DFT results

tetragonal ZnCN$_2$ (I$\bar{4}$2d); DFT (r2SCAN); average volume per atom: 13.1 A^3/atom [lab value: volume = 13.16 Å³/atom (293 K, diffraction)]